Crystal; Space group; experiment; Functional; Result
MgCdZnTe3; Cm; -; HSEsol; calculated smallest direct gap 2.105 eV
magnesium metatitanate (MgTiO3); R32; MgTiO3 (geikielite, R-3): band gap = 3.7 eV; r²SCAN; calculated smallest direct gap 2.568 eV
Na2Al2OSe3; C2; -; HSE06; "calculated smallest direct gap 3.719 eV; hole mass (harmonic mean over directions) 1.080 m_e; shear modulus (Hill average) 15.92 GPa; Young's modulus (Hill average) 41.51 GPa; Poisson's ratio (Hill average) 0.304; longitudinal speed of sound in a polycrystal 4.139 km/s"
magnesium tungsten oxide (MgWO4); Cmcm; MgWO4 (wolframite, monoclinic, P2/c): band gap = 4.06 eV; HSE06; calculated smallest direct gap 6.372 eV